DFT results

KFeHf2O6 (Pmmm) by DFT-PBE => magnetic moment 0.4 μB/atom
Co-Ru-Ni compound CoRu2Ni (P3m1, no. 156) by DFT-PBEsol => magnetic moment 0.5 μB/atom
Fe3RhN (Pm-3m), +1.6% biaxial strain in the (111) plane by WC => magnetic moment 1.5 μB/atom; vs expt.: unstrained Fe3RhN (Pm-3m): net moment = 1.66 μB/atom (from the saturation magnetisation)
cobalt silicide CoSi (Pmmn, no. 59) by DFT-PBE => magnetic moment 0.2 μB/atom
Co5Ni3SiGe3 (P3m1, no. 156) by DFT-r2SCAN => magnetic moment 0.4 μB/atom
Ni-Zn compound Ni4Zn (R-3m, no. 166) by DFT-PBEsol (remark: doubtful) => magnetic moment 0.3 μB/atom
Ni-Pd compound Ni4Pd (Immm, no. 71) by DFT-PBEsol => magnetic moment 0.6 μB/atom
HFeO2 (P-1), at 4 GPa by PBEsol+U => magnetic moment 0.0 μB/atom